With PET-MAD-S 1.6 (machine-learned potential), we obtain for Mg2Se5TeZn4 (P3) a bulk modulus B of 53 GPa.
With DFT (LDA), we obtain for half-Heusler GeNiTi (F-43m) a mean atomic volume of 14.2 Å³/atom.
Calculations on Ni5Tl (Cmmm) with BLYP yield a magnetic moment per atom of 0.31 μB/atom.
With DFT-PBEsol, we obtain for ordered Sn0.4375Ge0.375Si0.1875 (Pm) a heat of formation of 0.09 eV/atom.
Calculations on LaNiCuGa (R3m) (+3% uniaxial strain along [1-100]) with rev-vdW-DF2 yield a DOS within ~0.2 eV of E_F of 0.712 states/eV per atom and an average electron speed at the Fermi level of 3.830 10⁵ m/s.
With PBEsol+D3, we obtain for NaTe (P6_3/mmc) a DOS within ~0.4 eV of E_F of 0.423 states/eV per atom.
Calculations on Ga3LaRu2 (P6/mmm) with MS2 yield a DOS within ~0.2 eV of E_F of 0.799 states/eV per atom.
Calculations on AlCu6Ge (P-6m2) with DFT-r2SCAN yield a mean atomic volume of 12.2 Å³/atom.
With PET-MAD-S 1.6+D3(BJ) (machine-learned potential), we obtain for ZnSnBr6 (R-3) a G_Hill of 18.32 GPa, a Hill-averaged Young's modulus of 46.48 GPa, a C11 of 53.21 GPa, a C12 of 17.58 GPa, a C13 of 23.18 GPa and a C33 of 71.29 GPa.
Calculations on Bi3Fe2Pt2SbZr4 (C2) with DFT-PBEsol yield a heat of formation of -0.62 eV/atom.
With DFT-HSE06, we obtain for Ba2ZnWO6 (Fm-3m) (+3.6% biaxial strain in the (110) plane, other dimensions held) (remark: without LO-TO splitting) an ω_max(Γ) of 786 cm⁻¹. Experimentally, unstrained Ba2ZnWO6 (Fm-3m) has a highest zone-centre phonon of 822 cm⁻¹ (powder, Raman).
With DFT-r2SCAN, we obtain for AsK2PSr2 (P-4m2) (same cell size and shape as K2Ba2AsP) a lowest ω_opt(Γ) (< 0 if imaginary) of 53.54 cm⁻¹, a one-third of the trace of the high-frequency dielectric tensor of 5.280 and an orientationally averaged refractive index in the long-wavelength limit of 2.298.
Calculations on Ge3PtSr (Fmm2) with DFT-r2SCAN yield a cell length a of 6.376 Å, a cell length b of 6.384 Å, a unit-cell parameter c of 10.13 Å, a theoretical density of 8.068 g/cm3, a mean nearest-neighbour (NN) spacing of 2.664 Å and an average distance d_avg from Ge to the 4 nearest atoms of 2.617 Å.
Calculations on In5Sn (Cmmm) with DFT-HSE06 yield a DOS within ~0.2 eV of E_F of 0.414 states/eV per atom.
With DFT (LDA), we obtain for Hf4O (Pm-3m) a heat of formation of -1.23 eV/atom.
With DFT-r2SCAN, we obtain for AgHg2InTe4 (I-42m) a theoretical density of 6.768 g/cm3, a mean nearest-neighbour (NN) spacing of 2.809 Å, a cell length a of 6.545 Å, a unit-cell parameter c of 12.99 Å and an average distance d_avg from Te to the 4 nearest atoms of 2.827 Å.